Simulation summary

Crystal; Space group; System; Functional; Remark; Result; experimental value
WC-type NbN; P-6m2; -; optB88-vdW; without LO-TO splitting; highest Γ-point phonon frequency 512 1/cm; -
LaY5Cl6; Cm; -; rVV10; -; average volume per atom 29 Å³/atom; -
GaYN2; P-4m2; -; LDA; -; bulk modulus B0 148 GPa; -
rutile SnO2; P42/mnm; -2% biaxial strain in the (110) plane; PBEsol; without LO-TO splitting; highest Γ-point phonon frequency 780 1/cm; unstrained SnO2 (rutile, P42/mnm): highest zone-centre phonon 779.2 cm⁻¹ (powder, Raman)